DFT-PBE predicts that neutral V(O) (next to 1 Ge, 1 Si and 1 Sn) in SnGe2SiO8 (Cmm2) (24-atom cell, from the pure elements) has a formation energy of 3.66 eV.
DFT-PBE gives GaAl5Sb5As (Pm) (remark: doubtful: it includes the strain energy of another functional's geometry) a ΔE_f of -0.21 eV per atom.
PET-OMAD-S (machine-learned potential) predicts that the (100) surface of YSc2InN4 (I-4m2) (9.2 Å film) has a surface formation energy of 1.02 J/m2.
DFT-PBEsol predicts that ordered Sc0.5In0.5N (C2/m) (remark: doubtful) has a hole conductivity effective mass (directional harmonic mean) of 0.603 mₑ.
optB88-vdW gives MgCdZn2S4 (R3m) a calculated largest spacing between adjacent energy levels near the Fermi level of 1.645 eV and a calculated highest occupied to lowest unoccupied eigenvalue gap of 1.645 eV.
GLLB-SC predicts that the (001) surface of YGaO3 (C2/m) (18.1 Å film) has a calculated bandgap of 3.82 eV.
PBE+D3(BJ) gives Hg3Zn3Se3Te2S (P31m) a calculated highest occupied to lowest unoccupied eigenvalue gap of 0.000 eV.
HSE06@PBE gives a 2D sheet of Hf3ZrSSe7 (Cm) (2 layers) a calculated E_g^dir of 1.280 eV.
DFT-PBE predicts that a 2D sheet of GeYSbTe4 has a lattice parameter along the a axis of 4.317 angstrom and a height difference Δz between the highest and lowest atoms of 10.77 angstrom.
DFT-PBEsol gives the (010) surface of TiWSi4 (Amm2) (5.0 Å film) a workfunction of 4.73 eV.
PBE+D4 predicts that silver subfluoride (P-3m1) has a DOS near E_F (about ±0.2 eV) of 0.123 states/eV per atom.
DFT-PBEsol predicts that a (1 1 1) slab of cerium hexaboride (Pm-3m) (4.7 Å film) has a magnetization M of 0.07 μB per atom.
PBE+D3 predicts that Cd(In) in InGaAsSb (Pmm2) (under -1.5% of biaxial strain in the (001) plane ({001} on the underlying tetragonal axes), 12.5% Cd) has a calculated highest occupied to lowest unoccupied eigenvalue gap of 0.000 eV.
DFT-PBEsol predicts that Cu substituting for Ni in MnFe3Ni2 (P4/mmm) (25% Cu) (remark: doubtful) has a DOS near E_F (about ±0.4 eV) of 1.053 states/eV per atom, a spin polarisation near the Fermi level of -13.86 %, a net magnetic moment of the simulation cell (spin only) of 11.92 μ_B and a max. atomic spin moment m_s of 2.495 μ_B.
DFT-PBEsol gives Cs2NaFeF6 (Fm-3m) a lattice parameter along the a axis of 8.700 angstrom, a mass density of 4.626 g/cm3, an average distance from each atom to its closest neighbor of 2.233 angstrom and a shortest interatomic distance d_min of 1.969 angstrom. In experiments on Cs2NaFeF6 (Fm-3m), a = 8.739 Å (diffraction).
HSE06@PBE predicts that a (0 0 1) slab of cesium triiodide (Pnma) (15.7 Å film) has an ionization energy of 6.60 eV.